Simulation summary

NiPtGe$_4$ (space group P2$_1$2$_1$2, No. 18) by rMS-RPBEl → cell volume per atom 16.5 Å3/atom
TaFeNi$_2$ (space group Amm2, No. 38) by BEEF-vdW → cell volume per atom 12.5 Å3/atom
UAu2 (space group Cmmm) by GGA-PBEsol → cell volume per atom 19.5 Å3/atom; vs experiment: UAu2 (P-3m1): volume 20.30 Å³/atom (diffraction)
Mn$_2$CuPd$_6$ (space group Fmmm, No. 69) by GGA-PBEsol → cell volume per atom 14.0 Å3/atom
Cd2Hg2Zn4SeS7 (space group Pm) by PET-OMAD-S (machine-learned potential) → cell volume per atom 22.4 Å3/atom
Hf4CoNi3Ge4 (space group I-42m), -1% biaxial strain in the (001) plane by PET-OMat-S (machine-learned potential) → cell volume per atom 15.5 Å3/atom
Ruddlesden-Popper strontium orthotitanate (space group I4/mmm, No. 139) by PET-OMat-S (machine-learned potential) → cell volume per atom 13.9 Å3/atom; vs experiment: volume 13.58 Å³/atom (diffraction)
AgAu$_5$Sn$_4$Sb$_4$ (space group P$\bar{1}$, No. 2), at a pressure of 1 GPa by PET-OMAD-S (machine-learned potential) → cell volume per atom 23.5 Å3/atom